Simulation summary

With PBEsol, we obtain for Sr2CuO3 (Immm) a lattice parameter a of 3.484 Å, a unit cell dimension b of 3.913 Å, a c-axis length of 12.49 Å, a ρ of 5.592 g cm⁻³, a mean nearest-neighbour distance of 2.119 Å and a smallest interatomic separation of 1.933 Å. Measurements on it find a = 12.709, b = 3.914, c = 3.499 Å (orthorhombic, linear Cu-O chains, powder X-ray diffraction, on the paper's own axes).

With PET-OMAD-S+D3(BJ) (machine-learned potential), we obtain for a sheet of HfZr3S12 a mixing enthalpy ΔH_mix with respect to ZrS3 and HfS3 in the same 2D structure of 0.016 meV atom⁻¹.

With PET-OMat-S (machine-learned potential), we obtain for HfZr2Ti2N5 (C2/m, No. 12) a formation energy from the elements of -1.77 eV atom⁻¹.

Calculations on a (111)-oriented surface of cuprite Cu2O (d_slab = 9.8 Å) with PBE+D3 yield an electron affinity χ of 4.26 eV. Experiment gives Cu2O (cuprite, Pn-3m) an electron affinity of 3.2 eV.